DFT results

Zn2Te3O8 (space group C2/c) by r²SCAN => V/N 14.8 Å³/atom [lab value: volume 14.82 Å³/atom (diffraction)]
Ca3Y2GeS4 (space group Cm) by r²SCAN => shear modulus G 47 GPa, Young's modulus E 114 GPa
In3Al3SiS8 (space group No. 2) by r²SCAN+rVV10 => V/N 25.2 Å³/atom
KGaTi2O6 (010) surface (space group No. 63) by DD-RSH-CAM, as a correction to r²SCAN+rVV10 => ionisation energy (DD-RSH-CAM) 6.45 eV, DD-RSH-CAM electron affinity -0.30 eV
Ba3Ru2O6(O2)3 (space group No. 12) by r²SCAN => max. atomic moment 1.39 μB, volume magnetization μ_0M 0.08 T, energy of the lowest non-ferromagnetic order relative to the ferromagnetic state -193.3 meV per magnetic atom
SnO2 (space group P21/c) by r²SCAN+rVV10 => E_f -1.94 eV/atom [lab value: SnO2 (tetragonal, P42/mnm): formation enthalpy -580.7 kJ/mol (298 K)]
KRh2P2 (space group I4/mmm) by r²SCAN => V/N 20.0 Å³/atom [lab value: volume 19.59 Å³/atom (diffraction)]
TiMoC2 (space group I41/amd) by r²SCAN => V/N 10.2 Å³/atom
Mo3Sb2O12 (110) surface (space group No. 60) by r²SCAN => surface energy σ 0.27 J/m^2
IrPt3Si2 (30-34) surface (space group No. 189) by r²SCAN => WF 5.06 eV
beta′-molybdenum(VI) oxide by r²SCAN+U => shear modulus G 42 GPa, Young's modulus E 90 GPa
NaCa3SiS3 (space group No. 217) by HSE => calculated band gap 2.42 eV